Stillinger-Weber (force field) run on wurtzite ZnS, +2% biaxial strain in the (0001) plane finished: average volume per atom = 20.1 A^3/atom [experiment: unstrained ZnS (P63mc): volume 19.81 Å³/atom (diffraction)]
SevenNet-0+D3(BJ) (machine-learned potential) run on GeSi₂N₄ (Cc) finished: average volume per atom = 10.1 A^3/atom
PET-OMat-S (machine-learned potential) run on cubic SrNbO₃, +2.4% biaxial strain in the (001) plane finished: average volume per atom = 14.2 A^3/atom [experiment: unstrained SrNbO3 (Pnma): volume 13.07 Å³/atom (diffraction)]
PET-OMat-S (machine-learned potential) run on Ta₃CN₂ (Amm2), -1.2% biaxial strain in the (001) plane finished: average volume per atom = 11.6 A^3/atom
BKS (force field) run on SiO₂ (C2) finished: average volume per atom = 17.6 A^3/atom [experiment: SiO2 (P3221): volume 12.55 Å³/atom (diffraction)]
DFT-PBEsol run on rutile VO₂, +2% biaxial strain in the (001) plane finished: average volume per atom = 9.9 A^3/atom [experiment: unstrained VO2 (P42/mnm): volume 9.77 Å³/atom (diffraction)]
DFT (LDA) run on OsIrSe4 (P2/m), at 1 GPa finished: average volume per atom = 19.4 A^3/atom
PET-OMat-S (machine-learned potential) run on Al₄PAs₃ (Pmm2) finished: average volume per atom = 22.8 A^3/atom
rev-vdW-DF2 run on BN (P-6m2) finished: average volume per atom = 8.8 A^3/atom [experiment: BN (F-43m): volume 5.91 Å³/atom (diffraction)]
rev-vdW-DF2 run on Ge₄SSeTe₂ (Pm) finished: average volume per atom = 25.1 A^3/atom
PET-OMat-S (machine-learned potential) run on TiSiC2 (P3m1) finished: average volume per atom = 11.9 A^3/atom
r2SCAN+rVV10 run on NaKTaNbO6 (R3) finished: average volume per atom = 12.4 A^3/atom
DFT-PBEsol run on BaSrTi₂O₆ (Cm), -0.8% biaxial strain in the (010) plane finished: average volume per atom = 12.2 A^3/atom
DFT-PBEsol run on cubic perovskite PbHfO₃, at 6 GPa finished: average volume per atom = 13.6 A^3/atom [experiment: PbHfO3 (Pbam) at ambient pressure: volume 14.10 Å³/atom (100 K, diffraction)]
DFT-PBEsol run on Pd₃PtSe₄S₄ (P-1) finished: average volume per atom = 20.2 A^3/atom
MACE-MPA-0 (machine-learned potential) run on CdSiCS (P3m1) finished: average volume per atom = 18.8 A^3/atom